DFT-PBE run on GeS, sheet (remark: without LO-TO splitting) finished: highest zone-center phonon frequency = 334 cm⁻¹
DFT-PBE run on rhombohedral indium fluoride InF3 (space group R-3c) (remark: without LO-TO splitting) finished: highest zone-center phonon frequency = 569 cm⁻¹
GFN1-xTB (tight binding) run on rhombohedral indium gallium aluminum phosphide In2GaAl2P5 (space group R3m) (remark: without LO-TO splitting) finished: highest zone-center phonon frequency = 394 cm⁻¹
PET-OMat-S (machine-learned potential) run on CuAu-ordered GaInP2 (space group P-4m2) (remark: without LO-TO splitting) finished: highest zone-center phonon frequency = 325 cm⁻¹ [experiment: GaInP2 (alloy, F-43m): highest zone-centre phonon = 372 cm⁻¹ (infrared transmission)]